When K2NaBP2 [C2/m, #12] is calculated with r²SCAN+rVV10, the atomic volume is 26.6 Å³ per atom. As measured, K2NaBP2 (C2/m) has a volume of 27.16 Å³/atom (diffraction). We ran r2SCAN on SiB3 [Cmmm] and found that its atomic volume is 10.2 Å³ per atom. We ran PBE on K3PdH5 [P4/mbm, #127] and found that its atomic volume is 18.0 Å³ per atom. When K3PdH5 (P4/mbm) is measured, the volume is 17.83 Å³/atom (diffraction). When Rb2Cr3Te4 [Ibam, #72] is calculated with r²SCAN+rVV10, the atomic volume is 32.5 Å³ per atom. When K2YScSe4 [R-3m, #166] is calculated with r²SCAN+rVV10, the atomic volume is 27.1 Å³ per atom. We ran r2SCAN on Li5CSe2 [Immm, #71] and found that its atomic volume is 16.7 Å³ per atom. We ran r2SCAN on NiCr2O4 [Fd-3m] and found that its atomic volume is 10.2 Å³ per atom. Measurements on it find a volume of 10.24 Å³/atom (302 K, diffraction). We ran r²SCAN+rVV10 on PbHgF4 [I41/amd, #141] and found that its atomic volume is 15.4 Å³ per atom. We ran r2SCAN on RbSr2Tl [Fm-3m, #225] and found that its atomic volume is 40.1 Å³ per atom. When Cs3Ag2AuBi2 [C2/m] is calculated with PBE, the atomic volume is 40.6 Å³ per atom. When Sr2MnVO6 [Fm-3m, #225] is calculated with PBE+U, the atomic volume is 12.0 Å³ per atom. We ran r2SCAN on RbAgF3 [Pm-3m, #221] and found that its atomic volume is 16.5 Å³ per atom. In the lab, RbAgF3 (I4/mcm) shows a volume of 16.94 Å³/atom (diffraction).